Crystal	Space group	Case	expt.	Functional	Remark	Result
AlGa3S4I4	Cm	-	-	LAK	-	orientationally averaged effective hole mass (harmonic average) 0.800 m_0
Ti6Ga2O	Fm-3m	(111) surface, 13.9 Å film	-	PBEsol	-	surface energy 2.42 J/m^2
Cs5AgBr4	I4/mmm	(110) surface, 10.8 Å film	-	HSE06	-	calculated lowest direct bandgap 2.306 eV
HfTi2Ni2Si3	Pm	Hf_Ni^0 defect (3-fold site), 32-atom cell	-	PBEsol	-	density of states within about 0.4 eV of the Fermi energy 0.734 states/eV per atom
HfIrIn	P-62m	-	-	r2SCAN	-	formation energy per atom -0.69 eV/atom
Mo2S3	P2_1/m	-	-	r2SCAN	-	density of states within about 0.4 eV of the Fermi energy 0.379 states/eV per atom
TiSi2C3(11-20) slab	P3m1	6.3 Å film	-	r²SCAN+rVV10	-	ionization potential 4.75 eV
NbRh5In4	P4/mmm	-	-	MACE-MPA-0 (machine-learned potential)	-	isotropic shear modulus μ (Hill approximation) 49.54 GPa; polycrystalline Young's modulus (Hill) 133.7 GPa; C11 201.7 GPa; C12 93.71 GPa; C13 141.8 GPa; C33 188.7 GPa
Sc5Co(100) slab	C2/m	10.1 Å film	-	r2SCAN	-	surface energy 1.16 J/m^2
Ca3Y	P4/nmm	neutral Ca vacancy (site 1 of 3), 32-atom cell, Ca-rich	-	PBEsol	-	energy of formation 1.19 eV
HfZrN2	P-6m2	-	-	HISS	-	density of states within about 0.4 eV of the Fermi energy 0.197 states/eV per atom; isotropic shear modulus μ (Hill approximation) 182.4 GPa; polycrystalline Young's modulus (Hill) 451.4 GPa; C11 577.7 GPa; C12 163.2 GPa; C13 116.8 GPa
Ga2S2Te	-	Bi_Te defect in a sheet, 1 in 12	-	PET-OMat-S (machine-learned potential)	-	substitution energy 0.07 eV
Sc3Ir3Ge2Si	P31m	V_Ir^0 defect, 27-atom cell, from the pure elements	-	PBEsol	-	energy of formation 2.73 eV
ZnSnBi2	I-42d	(110) surface, 9.1 Å film	-	SG4	doubtful: it includes the strain energy of another functional's geometry	surface energy 0.39 J/m^2
LaAgInGa	F-43m	(110) surface, 10.0 Å film	-	PBEsol	-	surface energy 0.82 J/m^2
Ga3AlN4	Pmm2	neutral Ga vacancy (site 1 of 2), 32-atom cell	Ga3AlN4 (alloy, P63mc): band gap = 3.95 eV (film, 106 nm, 300 K, spectroscopic ellipsometry)	r2SCAN	-	calculated widest band gap in the vicinity of the Fermi level 1.591 eV; calculated HOMO-LUMO gap 0.590 eV
CoNi(10-11) slab	R-3m	8.5 Å film	-	MACE-MPA-0 (machine-learned potential)	-	surface energy 2.55 J/m^2
LaNiCuGa(11-20) slab	R3m	8.4 Å film	-	r2SCAN	-	avg. NN distance rNN 2.499 Å; extent of the slab's atomic coordinates along the surface normal 6.542 Å; separation of the closest pair of atoms 2.367 Å
Hg2ZnSTe2	P3m1	-	-	r2SCAN	-	a-axis length 4.391 Å; unit-cell parameter c 10.74 Å; crystal density 6.982 g/cc; avg. NN distance rNN 2.590 Å; separation of the closest pair of atoms 2.313 Å
Ba3MgGe2	Ibam	-	-	HISS	-	me* 0.30 m_0
Ga3Al4As2Sb5	P1	V_Al^0 defect (site 2 of 4), 28-atom cell	-	MN15-L	-	calculated widest band gap in the vicinity of the Fermi level 0.728 eV; calculated HOMO-LUMO gap 0.000 eV
ScCuSe2	-	(110) film, about 11 Å thick (on the ordered crystal's own axes), with S for the outermost Se	-	LDA	-	conduction band minimum below the vacuum level 4.37 eV
Ta2Nb4As3P3	P1	Hf_Nb defect (site 3 of 4), 1 in 16	-	BLYP	-	density of states within about 0.4 eV of the Fermi energy 0.354 states/eV per atom
Sc5GeTe5	C2/m	(100) surface, 6.0 Å film	-	HSE06	-	density of states within about 0.2 eV of the Fermi energy 0.289 states/eV per atom